Computed values

A (10-10)-oriented surface of wurtzite aluminum nitride (No. 186) (film 21.4 angstroms in thickness) was studied in PBE+D3(BJ), where its computed lowest direct band-gap energy E_dir equals 2.966 eV. In experiments on bulk AlN (hexagonal, P63mc), the band gap is 6.28 eV (0 K). A sheet of GeSb2SeTe3 (R3m) (1 layer) was studied in rev-vdW-DF2, where its formation energy per atom equals -0.08 eV atom⁻¹. Within LDA, CsRbNi₂Cl₆ (No. 187) (remark: doubtful) is found to have an electron band mass of 2.63 m0. Within r2SCAN, the neutral V_As defect in NaCuAs (No. 194) (24 atoms/cell) (remark: doubtful) is found to have a density of states N(E) averaged over approximately E_F ± 0.4 eV of 0.489 states/eV per atom. Within MACE-MPA-0 (machine-learned potential), the Sc_Zr defect in dizirconium silicide (No. 140) (1 out of 16) is found to have a substitution energy E_sub of 0.41 eV. The N_C defect (site 4 of 5) in Hf₂Ta₂VC₅ (No. 160) (dopant: N, 20%) was studied in PBE, where its density of states N(E) averaged over approximately E_F ± 0.4 eV equals 0.300 states/eV per atom. Within PET-OMat-S (machine-learned potential), TaPtAl₂ (No. 139) is found to have a volume of 15.9 Å³/atom. Within r2SCAN, a sheet of Ge2Si (I4/mmm) (3 layers) is found to have a work function φ of 4.63 eV. The Zn_Tl defect in Li₂MgTl (No. 225) (dopant: Zn, 12.5%) was studied in PBEsol, where its lattice parameter a equals 6.631 Å, its mean distance between the dopant and its 8 nearest neighbours equals 2.829 Å and its volume change per atom equals -1.647 %. The Lu_Ca defect in Ca₂SiCO₆ (No. 155) (1 out of 8) was studied in r2SCAN (remark: doubtful), where its net magnetic moment of the simulation cell (spin only) equals 0.109 Bohr magnetons and its maximum local spin moment equals 0.002 Bohr magnetons. Within HSE06@PBE, the neutral V_O defect (site 3 of 5) in In₂GeSiO₇ (No. 8) (33 atoms/cell) is found to have a computed width of the largest electronic gap close to E_F of 3.697 eV and a computed occupied-unoccupied gap of 3.697 eV. A (10-10)-oriented surface of wurtzite indium arsenide (film 3.8 angstroms in thickness) was studied in RPBE, where its computed band gap equals 1.50 eV. Measurements on InAs (wurtzite, P63mc) find a band gap of 0.48 eV (nanostructure, 10 K, polarized photocurrent spectroscopy). HfSn2 (P6222) was studied in PBEsol, where its density of states N(E) averaged over approximately E_F ± 0.4 eV equals 0.410 states/eV per atom. Within PW91, NbW2S6 (Cm) (remark: doubtful) is found to have a density of states N(E) averaged over approximately E_F ± 0.4 eV of 0.313 states/eV per atom. Within PBEsol, Ga5AlP3N3 (Cm) is found to have an enthalpy of mixing ΔH_mix from the Cm end members Ga₅AlN₆ and Ga₅AlP₆ of 167.4 meV/atom. Within LDA, an isolated sheet of Ge₃SSeTe (No. 156) (1 layer thick) is found to have a cleaving energy of 1.08 J/m2. Within r2SCAN, the (010) surface of HfTiS4 (Cmmm) (8.4 Å film) is found to have an ionisation energy of 6.56 eV. Within LDA, a (111) thin film of titanium (approximately 14 Å thick) is found to have a density of states N(E) averaged over approximately E_F ± 0.2 eV of 1.907 states/eV per atom. Within MS2, hP12-WB2 (P63/mmc) is found to have a density of states N(E) averaged over approximately E_F ± 0.4 eV of 0.282 states/eV per atom. Within LAK, Ti₂TaNbO₈ (No. 71) (remark: doubtful: it includes the strain energy of another functional's geometry) is found to have an enthalpy of mixing ΔH_mix from the Cmmm end members TiNbO₄ and TiTaO₄ of -13.36 meV/atom. A (001) thin film of MgCuAl₂ (about 11 Å thick, with indium in place of the outermost aluminum) was studied in LDA (remark: doubtful), where its density of states N(E) averaged over approximately E_F ± 0.2 eV equals 0.459 states/eV per atom. Within PBEsol, the neutral Reᵢ defect in hcp rhenium (No. 194) (36 atoms/cell) (remark: doubtful: the cell's symmetry or starting geometry may have kept it from a lower structure) is found to have a density of states N(E) averaged over approximately E_F ± 0.4 eV of 0.767 states/eV per atom. A (1 1 0)-oriented surface of rock salt scandium nitride (No. 225) (film 11.1 angstroms in thickness) was studied in LDA, where its density of states N(E) averaged over approximately E_F ± 0.2 eV equals 0.072 states/eV per atom. The (100) surface of tetragonal Fe2As (P4/nmm) (7.3 Å film) was studied in PET-OMat-S (machine-learned potential), where its E_surf equals 1.34 J/m2. GaScAl₂O₆ (No. 14) was studied in PBE, where its volume equals 10.1 Å³/atom. An isolated sheet of GeBiSbTe₄ (No. 160) (2 layers thick) was studied in HSE06, where its computed lowest direct band-gap energy E_dir equals 0.893 eV. As measured, bulk GeBiSbTe4 (trigonal, R-3m) has a band gap of 0.2 eV. TiTaO₄ (No. 65) was studied in MS2 (remark: doubtful), where its density of states N(E) averaged over approximately E_F ± 0.4 eV equals 0.420 states/eV per atom and its spin polarization around the Fermi energy equals 53.60 %. The (110) surface of chalcopyrite CuInSe2 (I-42d) (8.2 Å film) was studied in SevenNet-0 (machine-learned potential), where its E_surf equals 0.29 J/m2. Within PBE, ScInGaN₃ (No. 156) is found to have a lattice parameter a of 3.428 Å and a c of 8.355 Å. A neutral Cu vacancy in Cu (Fm-3m) (27-atom cell, from the pure elements) was studied in AM05 (remark: doubtful: it includes the strain energy of another functional's geometry), where its ΔE_f equals 1.19 eV. In experiments on Cu (Fm-3m), the vacancy formation energy is 1.28 eV (monovacancy). The neutral V_Se defect in a sheet of ordered SnS₁.₅Se₀.₅ (36 atoms/cell) was studied in r2SCAN, where its ionisation energy equals 6.04 eV. An isolated sheet of HfVS₄ (No. 10) (2 layers thick) was studied in PBE+D3(BJ), where its cleaving energy equals 0.52 J/m2.